DFT results

At the PET-OMat-S (machine-learned potential) level, the (10-10) surface of ZrTa2C3 (P-3m1) (8.3 Å film) shows a surface energy of 3.34 J/m2.

According to MEAM (force field), D03 Fe3Co (Fm-3m) has an energy of mixing from Fe and Co in the Im-3m structure of -30.72 meV/atom.

At the HSE06@PBE level, the (111) surface of cubic SrF2 (Fm-3m) (10.1 Å film) shows an ionization potential of 9.48 eV. When SrF2 (Fm-3m) is measured, the ionisation energy is 10.96 eV (printed as work function, counted from valence band top).

According to PBE+D3, tetragonal Rb2ClF (P4/mmm, no. 123) has a volume of 31.2 Å³/atom.

At the HSE06 hybrid DFT level, the (010) surface of beta-PtI2 (P21/c) (8.5 Å film) (remark: doubtful: the step to a band edge, which was taken from another method's bands, may not hold here) shows an electron affinity of 4.97 eV.

At the MACE-MPA-0 (machine-learned potential) level, tetragonal Li4Ag2BiSb (P-4m2, no. 115) shows an energy of mixing from Li2AgBi and Li2AgSb in the F-43m structure of 2.228 meV/atom.

At the DFT (PBEsol) level, monoclinic MgCd3S2Se2 (Cm, no. 8) shows a lattice constant a of 13.90 Å, a lattice constant b of 4.188 Å, a lattice constant c of 7.230 Å, a density of 4.678 g/cm³, a mean distance to the nearest neighbour of 2.529 Å and a β of the conventional cell of 100.1 °.

According to r2SCAN meta-GGA, hexagonal SrAu5 (P6/mmm, no. 191) has a density of states within about 0.4 eV of the Fermi level of 0.347 states/eV per atom.

According to PBE0@PBE, a two-dimensional crystal of monoclinic ordered Hf0.5Zr0.5Se2 (C2/m, no. 12) (2 layers) (remark: doubtful: the step to a band edge, which was taken from another method's bands, may not hold here) has an ionization potential of 6.23 eV.

According to DFT (PBEsol), orthorhombic Si3CSn2 (Imm2, no. 44) has a volume of 20.4 Å³/atom.

According to HSEsol, the point defect N_O (next to 3 Mg and 1 Zn) in trigonal ordered Mg0.5Zn0.5O (P3m1, no. 156) (under +0.8% of biaxial strain in the (0001) plane, 16.7% N) has a theoretical gap between filled and empty levels of 1.031 eV, a net spin moment of the cell of 1 μB and a largest spin moment on one atom of 0.477 μB.

At the AM05 level, the (11-20) face of rhombohedral ordered InP0.8As0.2 (R3m, no. 160) (6.4 Å film) shows an electron affinity of 4.32 eV.

According to vdW-DF-C09, the (11-20) surface of Li4AgCuSb2 (R3m) (6.9 Å film) (remark: doubtful: it includes the strain energy of another functional's geometry) has a surface energy of 0.81 J/m2.

According to PBE0@PBE, Zn3CdSe4 (P-43m) has a theoretical widest gap near the Fermi level of 2.518 eV and a theoretical gap between filled and empty levels of 2.518 eV. Experiment gives Zn3CdSe4 (alloy, F-43m) a band gap of 2.46 eV (film, 15 K, photoluminescence).

At the AM05 level, the point defect Va_Ge (q = 0) in orthorhombic hafnium germanate (HfGeO4) (Cmmm, no. 65) (48-atom cell) (remark: doubtful: the moment doesn't fit the electron count, so bands are partly filled on this k-mesh) shows a net spin moment of the cell of 2.897 μB and a largest spin moment on one atom of 0.399 μB.

According to DFT (PBE), the (010) face of orthorhombic LiAuAsCl (Pmmn, no. 59) (7.1 Å film) (remark: doubtful: it includes the strain energy of another functional's geometry) has a surface energy of 0.44 J/m2.